Within PBEsol, planar-constrained hexagonal h-Al₀.₇₅Sc₀.₂₅N doped with Si on 6.25% of cation sites and charge-balanced by 2.08% cation vacancies (clamped to the wurtzite phase's (0001) plane at 0% biaxial strain, one quasi-random Al32Sc12Si3N48 cell) (remark: not checked against measurements) is found to have an a-axis length of 3.218 Å and a lattice parameter c of 4.473 Å.
Within PBEsol, polar orthorhombic (Pca21) ZrO2 with Sn on 6.25% of the cation sites ((111) film at +2% biaxial strain, one quasi-random Zr30Sn2O64 cell) (remark: not checked against measurements) is found to have an a-axis length of 5.322 Å, a unit-cell parameter b of 5.084 Å and a lattice parameter c of 5.101 Å.
Within RPBE, ScN [Fm-3m] is found to have a unit cell dimension a of 4.544 Å. Measurements on it find a = 4.44 Å (diffraction).
Within r²SCAN, sphalerite-structure GaN:(Zn,W) with 25 at.% Zn and 8.33 at.% W relative to all cations (stress-free, one quasi-random Ga32Zn12W4N48 cell) (remark: not checked against measurements) is found to have an a-axis length of 4.550 Å.
Within PBEsol, BAs [F-43m] (under a constant hydrostatic tension of 2 GPa) is found to have a unit cell dimension a of 4.790 Å. Experiment gives BAs (cubic, F-43m) at ambient pressure a = 4.777 Å (298 K).
Within LDA, sphalerite-structure AlN:(Zn,Sn) with 25 at.% Zn and 25 at.% Sn relative to all cations (stress-free, one quasi-random Al24Zn12Sn12N48 cell) (remark: not checked against measurements) is found to have an a-axis length of 4.523 Å.
(Sr, Hf) co-doped layered hexagonal AlN with 12.5% Sr and 12.5% Hf on the cation sites, layers held flat (stress-free, one quasi-random Al36Sr6Hf6N48 cell) was studied in LDA (remark: not checked against measurements), where its a-axis length equals 3.493 Å and its lattice parameter c equals 4.242 Å.
NaCl-type Al₀.₇₅Sc₀.₂₅N with 2.08% Mg and 2.08% Hf substitution on the cation sublattice (stress-free, one quasi-random Al34Sc12HfMgN48 cell) was studied in r²SCAN (remark: not checked against measurements), where its a-axis length equals 4.195 Å.
layered hexagonal (held flat) ZnO with Hf on 4.17% of the cation sites and compensating vacancies on 4.17% of the cation sites (stress-free, one quasi-random Zn44Hf2O48 cell) was studied in r2SCAN+rVV10 (remark: not checked against measurements), where its a-axis length equals 3.425 Å and its lattice parameter c equals 4.450 Å.
layered hexagonal (held flat) ZnS with Cd on 41.7% of the cation sites (stress-free, one quasi-random Zn28Cd20S48 cell) was studied in PBEsol (remark: not checked against measurements), where its a-axis length equals 4.120 Å and its lattice parameter c equals 5.708 Å.
Within r²SCAN, zb GaN with 2.08% anion substitution by As (stress-free, Ga48N47As cell) (remark: not checked against measurements) is found to have an a-axis length of 4.522 Å.
Zn/Zr co-substituted wurtzite GaN with cation-site fractions of 8.33% Zn and 8.33% Zr ((0001) film at +2% biaxial strain, one quasi-random Ga40Zn4Zr4N48 cell) was studied in r2SCAN+rVV10 (remark: not checked against measurements), where its a-axis length equals 3.288 Å and its lattice parameter c equals 5.127 Å.
perovskite-phase BaTiO₃ with Zn occupying 1 of the Ba sites in 8 formula units (stress-free, space group P4mm, pseudocubic axes a ≤ b ≤ c) was studied in PBEsol (remark: not checked against measurements), where its unit-cell dimension a equals 3.934 Å, its b lattice parameter equals 3.934 Å, its c equals 4.120 Å, its volume per f.u. equals 63.76 Å³ and its mean bridging-anion bond angle between neighbouring octahedra equals 170.9 deg.
Within LDA, perovskite-phase BaTiO₃ with C occupying 1 of the Ti sites in 8 formula units (stress-free, space group R3m, pseudocubic axes a ≤ b ≤ c) (remark: not checked against measurements; functionals give different forms of the perovskite cell) is found to have a unit-cell dimension a of 3.961 Å, a b lattice parameter of 3.961 Å, a c of 3.961 Å, a volume per f.u. of 62.12 Å³, a mean bridging-anion bond angle between neighbouring octahedra of 169.0 deg and a maximum deviation of the cell angles from 90° of 0.6 deg.
polar orthorhombic (Pca21) HfO₂ with Li on 6.25% of the cation sites and compensating vacancies on 4.69% of the O sites (stress-free, one quasi-random Hf30Li2O61 cell) was studied in LDA (remark: not checked against measurements), where its a-axis length equals 5.140 Å, its unit-cell parameter b equals 4.987 Å and its lattice parameter c equals 5.030 Å.
Within r²SCAN, rock salt ZnS with Mg on 41.7% of the cation sites (stress-free, one quasi-random Zn28Mg20S48 cell) (remark: not checked against measurements) is found to have an a-axis length of 5.125 Å.
Within r2SCAN+rVV10, zinc-doped BeO, hexagonal BN-like polymorph with planarity enforced, 50% cation-site doping (stress-free, one quasi-random Be24Zn24O48 cell) (remark: not checked against measurements) is found to have an a-axis length of 3.028 Å and a lattice parameter c of 4.786 Å.
Within PBEsol, NaCl-type AlN with 4.17% Sr and 4.17% Ge substitution on the cation sublattice (stress-free, one quasi-random Al44Sr2Ge2N48 cell) (remark: not checked against measurements) is found to have an a-axis length of 4.114 Å.
Mg₂Pd [Fd-3m] was studied in r²SCAN, where its unit cell dimension a equals 12.023 Å.
Within r²SCAN, Ca-doped wurtzite ZnS with Ca on 4.17% of cation sites (stress-free, one quasi-random Zn46Ca2S48 cell) (remark: not checked against measurements) is found to have an a-axis length of 3.836 Å and a lattice parameter c of 6.275 Å.
planar-constrained hexagonal h-AlN doped with Si on 6.25% of cation sites and charge-balanced by 2.08% cation vacancies (clamped to the wurtzite phase's (0001) plane at -2% biaxial strain, one quasi-random Al44Si3N48 cell) was studied in PBEsol (remark: not checked against measurements), where its a-axis length equals 3.042 Å and its lattice parameter c equals 4.561 Å.
rock salt Zn0.67Mg0.33O with Zr on 2.08% of the cation sites and compensating vacancies on 2.08% of the cation sites (stress-free, one quasi-random Zn30Mg16ZrO48 cell) was studied in r2SCAN+rVV10 (remark: not checked against measurements), where its a-axis length equals 4.244 Å.
Within LDA, sphalerite-structure AlN:(Ca,Ge) with 4.17 at.% Ca and 4.17 at.% Ge relative to all cations (stress-free, one quasi-random Al44Ca2Ge2N48 cell) (remark: not checked against measurements) is found to have an a-axis length of 4.378 Å.
Within HSE06, polar orthorhombic (Pca21) HfO2 with Sc on 9.38% of the cation sites and V on 9.38% of the cation sites (stress-free, one quasi-random Hf26Sc3V3O64 cell) (remark: not checked against measurements) is found to have an a-axis length of 5.286 Å, a unit-cell parameter b of 5.002 Å and a lattice parameter c of 5.053 Å.